Computed values

## ZrHfC2 (space group P4/mmm)
DFT (r2SCAN) results
elastic constant C33: 495.5 GPa
elastic constant C44: 176.9 GPa
Drude ħω_p (rms average over x, y and z): 3.289 eV
basal-plane Drude plasma energy ħω_p: 3.256 eV
Drude plasma energy ħω_p along the c axis: 3.352 eV
(ρλ)_avg over directions: 32.02 10⁻¹⁶ Ω m²

## hexagonal ZnS, +1% biaxial strain parallel to (0001)
DFT-PBEsol results
elastic constant C33: 143.9 GPa
elastic constant C44: 28.72 GPa
strain energy E_s: 1.311 meV/atom
direction-averaged in-plane stress σ_ip (positive for tension): 1.558 GPa
Poisson's ratio ν_H in the Hill approximation: 0.304
longitudinal sound velocity v_l (polycrystalline): 5.362 km s⁻¹
experiment: unstrained ZnS (P63mc): C33 140 GPa (single crystal, ultrasonic), C44 28.6 GPa, Poisson's ratio 0.31 (single crystal); unstrained ZnS (sphalerite, F-43m): longitudinal speed of sound 5.36 km/s

## HfZr₂CN₂ (space group P3̄m1, trigonal)
DFT-PBEsol results
elastic constant C33: 445.7 GPa
elastic constant C44: 196.7 GPa
Drude ħω_p (rms average over x, y and z): 6.891 eV
basal-plane Drude plasma energy ħω_p: 7.137 eV
Drude plasma energy ħω_p along the c axis: 6.369 eV
(ρλ)_avg over directions: 9.083 10⁻¹⁶ Ω m²

## VNb₂CN₂ (space group P6̄m2, hexagonal)
DFT (r2SCAN) results
elastic constant C33: 825.8 GPa
elastic constant C44: 159.6 GPa
Drude ħω_p (rms average over x, y and z): 3.749 eV
basal-plane Drude plasma energy ħω_p: 4.448 eV
(ρλ)_avg over directions: 14.91 10⁻¹⁶ Ω m²
resistivity–mean free path product in the basal plane: 10.71 10⁻¹⁶ Ω m²